Calculated properties

crystal & space group & functional & result & expt. \\
\hline
orthorhombic Mn₅As₂Se₂ & Pccm & r2SCAN & volume 22 Å³ per atom & - \\
orthorhombic HgP₂N₄ & Ama2 & r²SCAN+rVV10 & volume 11 Å³ per atom & - \\
triclinic LiBeH₃ & P-1 & r2SCAN & density 0.67 g/cm³; cohesive energy 2.73 eV/atom & - \\
AgSbTe & Pnma & r²SCAN+rVV10 & formation energy 0.0 eV per atom & - \\
monoclinic Co₅F₁₄ & C2 & r2SCAN & largest atomic moment 3.01 μB; magnetisation 0.13 T; lead of parallel spins over the best other order -103 meV per magnetic atom & - \\
(110)-oriented cubic YScPd₂ surface & Fm-3m & r2SCAN & surface energy 1.1 J/m² & - \\
rhombohedral NaTlCl₂ & R-3m & DD-RSH-CAM with spin-orbit coupling & calculated excess of the least direct gap over the band gap by DD-RSH-CAM 0.81 eV & - \\
cubic Mg₄Mo₃O₁₃ & P-43m & PBE & formation energy -2.3 eV per atom & - \\
monoclinic LiMoO₂ & C2/m & r2SCAN & formation energy -2.1 eV per atom & - \\
tetragonal calcium tungstate (CaWO₄) & I-42m & HSE06 & calculated least direct gap 5.85 eV; density 5.45 g/cm³; energy above competing phases 122 meV/atom & CaWO4 (scheelite, I41/a): density 6.12 g/cm³ (X-ray density) \\
corundum-type Mg₄Nb₂O₉ & - & r²SCANh & volume 11 Å³ per atom & volume 10.79 Å³/atom (diffraction) \\
monoclinic KTl₂ZnCl₅ & P2₁ & r²SCAN+rVV10 & volume 26 Å³ per atom & - \\